monoclinic AlGa2O6Sc (C2/c) by r²SCAN => shear modulus 83.6 GPa, Young's modulus 218 GPa, Poisson ratio 0.30, density 4.75 g/cm³, hydrostatic bulk modulus 181 GPa, universal anisotropy index 0.64
La2Co3PtAs4 (P-4m2) by r²SCAN => shear modulus 66.5 GPa, Young's modulus 170 GPa, Poisson ratio 0.28, density 9.05 g/cm³, hydrostatic bulk modulus 127 GPa, universal anisotropy index 0.18
orthorhombic HgSe2Zn (Pmn21) by r²SCAN+rVV10 => shear modulus 19.5 GPa, Young's modulus 52.8 GPa, Poisson ratio 0.35, density 6.92 g/cm³, hydrostatic bulk modulus 58.8 GPa, universal anisotropy index 1.2
monoclinic La6SbSe5 (C2/m) by r²SCAN+rVV10 => shear modulus 36.2 GPa, Young's modulus 93.1 GPa, Poisson ratio 0.28, density 6.40 g/cm³, hydrostatic bulk modulus 71.8 GPa, universal anisotropy index 2.7
monoclinic BaS3Ti (P21/m) by r²SCAN+rVV10 => shear modulus 17.4 GPa, Young's modulus 45.7 GPa, Poisson ratio 0.31, density 3.86 g/cm³, hydrostatic bulk modulus 32.2 GPa, universal anisotropy index 4.5; vs experimental value: BaS3Ti (P63/mmc): bulk modulus 55.4 GPa (powder, synchrotron XRD in a diamond anvil cell)
BGO (Bi4Ge3O12) by r²SCAN => shear modulus 45.3 GPa, Young's modulus 108 GPa, Poisson ratio 0.19, density 7.06 g/cm³, hydrostatic bulk modulus 57.4 GPa, universal anisotropy index 0.01; vs experimental value: density 7.13 g/cm³ (undoped)
orthorhombic O4TeZn (Pnc2) by r²SCAN => shear modulus 79.2 GPa, Young's modulus 204 GPa, Poisson ratio 0.29, density 6.44 g/cm³, hydrostatic bulk modulus 162 GPa, universal anisotropy index 0.68
SrMg2PtGe (I4mm) by r²SCAN => shear modulus 29.2 GPa, Young's modulus 75.8 GPa, Poisson ratio 0.30, density 5.97 g/cm³, hydrostatic bulk modulus 62.4 GPa, universal anisotropy index 0.20
orthorhombic Ti2Y (Cmcm) by r²SCAN => shear modulus 37.5 GPa, Young's modulus 93.8 GPa, Poisson ratio 0.25, density 4.53 g/cm³, hydrostatic bulk modulus 62.7 GPa, universal anisotropy index 0.14
Bi2Te3-type In2Te3 by r²SCAN+rVV10 => shear modulus 16.7 GPa, Young's modulus 43.1 GPa, Poisson ratio 0.29, density 6.57 g/cm³, hydrostatic bulk modulus 31.5 GPa, universal anisotropy index 1.1; vs experimental value: In2Te3 (F-43m): density 5.78 g/cm³ (300 K)
orthorhombic MnO4SnZn (Imma) by r²SCAN+U => shear modulus 62.6 GPa, Young's modulus 165 GPa, Poisson ratio 0.32, density 5.96 g/cm³, hydrostatic bulk modulus 150 GPa, universal anisotropy index 0.46
tetragonal FeMoPtRh (I-4m2) by r²SCAN => shear modulus 127 GPa, Young's modulus 326 GPa, Poisson ratio 0.28, density 13.2 g/cm³, hydrostatic bulk modulus 251 GPa, universal anisotropy index 0.98
tetragonal BaS2Sr (P4/nmm) by r²SCAN+rVV10 => shear modulus 29.9 GPa, Young's modulus 74.8 GPa, Poisson ratio 0.25, density 3.99 g/cm³, hydrostatic bulk modulus 49.6 GPa, universal anisotropy index 0.81
Ba3Mg2Sb4 (C2/m) by r²SCAN+rVV10 => shear modulus 21.8 GPa, Young's modulus 54.5 GPa, Poisson ratio 0.25, density 4.98 g/cm³, hydrostatic bulk modulus 36.0 GPa, universal anisotropy index 0.38
MnInGaS4 (R3m) by r²SCAN+rVV10 => shear modulus 20.8 GPa, Young's modulus 54.5 GPa, Poisson ratio 0.31, density 4.04 g/cm³, hydrostatic bulk modulus 46.5 GPa, universal anisotropy index 0.46
monoclinic Ca2Fe2NSi2 (C2/m) by r²SCAN => shear modulus 61.4 GPa, Young's modulus 149 GPa, Poisson ratio 0.21, density 3.87 g/cm³, hydrostatic bulk modulus 86.6 GPa, universal anisotropy index 0.32
Co6OF11 (Cm) by r²SCAN+U => shear modulus 31.0 GPa, Young's modulus 85.6 GPa, Poisson ratio 0.38, density 4.65 g/cm³, hydrostatic bulk modulus 118 GPa, universal anisotropy index 9.3
triclinic Mn3O10Zn (P-1) by r²SCAN+U+rVV10 => shear modulus 27.3 GPa, Young's modulus 68.0 GPa, Poisson ratio 0.24, density 3.66 g/cm³, hydrostatic bulk modulus 23.7 GPa, universal anisotropy index 20
triclinic C15H15Br2Cu2N3O3 (P-1) by r²SCAN+rVV10 => shear modulus 8.0 GPa, Young's modulus 20.6 GPa, Poisson ratio 0.29, density 2.33 g/cm³, hydrostatic bulk modulus 14.8 GPa, universal anisotropy index 3.0
orthorhombic GaGd3O6 (Cmc21) by r²SCAN => shear modulus 62.1 GPa, Young's modulus 163 GPa, Poisson ratio 0.31, density 7.64 g/cm³, hydrostatic bulk modulus 144 GPa, universal anisotropy index 0.33
Gd3Co4Sn13 (Pm-3n) by r²SCAN => shear modulus 47.8 GPa, Young's modulus 122 GPa, Poisson ratio 0.27, density 8.68 g/cm³, hydrostatic bulk modulus 89.2 GPa, universal anisotropy index 0.06
YTiF7 (P21/c) by r²SCAN => shear modulus 38.0 GPa, Young's modulus 93.2 GPa, Poisson ratio 0.23, density 3.62 g/cm³, hydrostatic bulk modulus 55.4 GPa, universal anisotropy index 1.7
Co2ZnSn4 (R-3m) by r²SCAN => shear modulus 46.6 GPa, Young's modulus 120 GPa, Poisson ratio 0.29, density 8.20 g/cm³, hydrostatic bulk modulus 95.8 GPa, universal anisotropy index 0.31
hexagonal AlB8Hf2Ta (P6/mmm) by r²SCAN => shear modulus 180 GPa, Young's modulus 434 GPa, Poisson ratio 0.21, density 9.64 g/cm³, hydrostatic bulk modulus 243 GPa, universal anisotropy index 0.67
monoclinic Cr2Se4V (C2/m) by r²SCAN => shear modulus 46.3 GPa, Young's modulus 113 GPa, Poisson ratio 0.22, density 5.70 g/cm³, hydrostatic bulk modulus 66.7 GPa, universal anisotropy index 0.22
monoclinic C8H7NO6 (P21/m) by r²SCAN+rVV10 => shear modulus 9.6 GPa, Young's modulus 25.4 GPa, Poisson ratio 0.33, density 1.74 g/cm³, hydrostatic bulk modulus 19.0 GPa, universal anisotropy index 18
Ca5ZnGa2 (I4/mcm) by r²SCAN => shear modulus 15.8 GPa, Young's modulus 40.3 GPa, Poisson ratio 0.28, density 2.85 g/cm³, hydrostatic bulk modulus 30.1 GPa, universal anisotropy index 1.2
cubic AlCoRhZn (F-43m) by r²SCAN => shear modulus 92.9 GPa, Young's modulus 236 GPa, Poisson ratio 0.27, density 8.36 g/cm³, hydrostatic bulk modulus 169 GPa, universal anisotropy index 0.56
rhombohedral Ir2Ti3V3 (R32) by r²SCAN => shear modulus 85.7 GPa, Young's modulus 224 GPa, Poisson ratio 0.31, density 9.72 g/cm³, hydrostatic bulk modulus 195 GPa, universal anisotropy index 0.05
rhombohedral Mg3MoO6 (R-3) by r²SCAN => shear modulus 71.7 GPa, Young's modulus 185 GPa, Poisson ratio 0.29, density 4.07 g/cm³, hydrostatic bulk modulus 145 GPa, universal anisotropy index 0.55
Y2ZrAs3 (I4/mmm) by r²SCAN => shear modulus 64.0 GPa, Young's modulus 157 GPa, Poisson ratio 0.22, density 5.94 g/cm³, hydrostatic bulk modulus 94.6 GPa, universal anisotropy index 0.67
cubic Co3Ga2MnV2 (Pn-3m) by r²SCAN => shear modulus 107 GPa, Young's modulus 267 GPa, Poisson ratio 0.25, density 8.27 g/cm³, hydrostatic bulk modulus 177 GPa, universal anisotropy index 0.83